Simulation summary

Crystal & Space group & Case & Functional & Remark & Result & expt. \\
\hline
Cu$_{2}$Ag$_{2}$LiCl$_{5}$ & Cm & - & PBE & - & V/N 22 A^3/atom & - \\
ordered Hg$_{0.5}$Zn$_{0.5}$S & R3m & - & PBE & - & lattice parameter along the a axis 4.026 Å; unit-cell parameter c 20.00 Å; density ρ 5.859 g/cm3; mean nearest-neighbor separation 2.416 Å; shortest interatomic distance 2.339 Å & - \\
Fe2PtNi9 & Cmmm & - & PBEsol & - & density ρ 10.53 g/cm3; mean nearest-neighbor separation 2.448 Å; lattice parameter along the a axis 5.005 Å; cell length b 15.01 Å; unit-cell parameter c 3.507 Å; mean separation ⟨d⟩ between iron and its 12 closest neighbors 2.474 Å & - \\
InGaS2 & P-3m1 & sheet, 2 layers & PBE+D3(BJ) & - & ionisation energy 5.9 eV & - \\
ZrBrCl & P4/nmm & (100) slab, 11.6 Å film & PBE & - & work function 3.8 eV & - \\
BiLi$_{3}$ & - & thin (0001)-oriented layer, about 8 Å thick & PBE & - & ionisation energy 3.1 eV & - \\
SnGeSi$_{2}$O$_{8}$ & P1 & - & r²SCAN & - & computed width of the largest electronic gap close to E$_{F}$ 3.868 eV; computed E$_{LUMO}$ − E$_{HOMO}$ 3.868 eV & - \\
BN & - & neutral N vacancy in a sheet, under +1.6% of biaxial strain in its plane, 32-atom cell & PBEsol & - & M$_{tot}$ per cell 1 μB; highest spin moment of any atom 0.047 μB & - \\
ordered W$_{0.5}$Mo$_{0.5}$O$_{2}$ & - & nanosheet & PBEsol+U & - & ionisation energy 6.6 eV & - \\
ZnPbTe$_{2}$ & P6$_{3}$mc & nanosheet, 1 layer & PET-OMat-S+D3(BJ) (machine-learned potential) & - & E$_{f}$ -0.1 eV atom⁻¹ & - \\
Ga2PAs & P3m1 & (11-20) surface, 7.8 Å film & PBEsol+D3(BJ) & - & electron affinity (EA) 3.8 eV & - \\
LaAsI6 & R3 & - & LDA & doubtful: it includes the strain energy of another functional's geometry & alloy formation enthalpy from the R-3 parent compounds LaI$_{3}$ and AsI$_{3}$ 18.11 meV atom⁻¹ & - \\
CaSrPCl & P4/mmm & (110) slab, 9.1 Å film & PBE & - & computed direct band gap 0.881 eV & - \\
Ni$_{3}$S$_{2}$ & R32 & (0001) slab, 9.3 Å film & PBEsol & - & surface energy per unit area 1.6 J/m2 & - \\
rocksalt PbTe & - & (001) slab, 9.8 Å film & LDA & - & ionisation energy 5.0 eV & PbTe (Fm-3m): ionisation energy = 4.9 eV (photoemission threshold) \\
Si3GeSn2 & I-4m2 & (100) surface, 6.2 Å film, hydrogen-capped & LDA & - & ionisation energy 4.6 eV & - \\
Hf4ZrN5 & C2/m & neutral H interstitial, 30-atom cell, from the pure elements & PET-OMat-S (machine-learned potential) & - & E$_{form}$ 1.2 eV & - \\
ordered SnS$_{0.5}$Se$_{0.5}$ & R-3m & (11-20) slab, 6.3 Å film & PBE & - & computed band gap E$_{g}$ 0.0 eV & - \\
NaCl-type BaO & - & (001) slab, 8.4 Å film & rigid-ion Morse (force field) & - & surface energy per unit area 0.6 J/m2 & - \\
MgSiSb2 & Pna21 & - & r²SCAN & - & computed direct band gap 1.257 eV & - \\
Sn3SiGe2O12 & P2 & - & optB88-vdW & doubtful: it includes the strain energy of another functional's geometry & E$_{f}$ -1.6 eV atom⁻¹ & - \\
Fe$_{2}$BaS$_{3}$ & Cmcm & (110) slab, 6.8 Å film & PBE & - & work function 3.4 eV & - \\
NiZrSi$_{2}$ & Pmn2$_{1}$ & (100) slab, 7.7 Å film & LDA & - & work function 4.1 eV & - \\
rhombohedral MoS$_{2}$ & - & nanosheet, 2 layers & LDA & doubtful & ionisation energy 5.6 eV & MoS2 (2H monolayer, P63/mmc): ionisation energy = 6.02 eV (monolayer, UPS) \\